First-principles data

Calculations on 3R-gallium selenide with HSE06@PBE yield a calculated band gap of 1.40 eV. In the lab, it shows a band gap of 2.1 eV (Photoluminescence).

Calculations on Sn3PtS8 (R-3m) (+0.8% biaxial strain in the (0001) plane) with GGA-PBE yield a calculated band gap of 1.00 eV.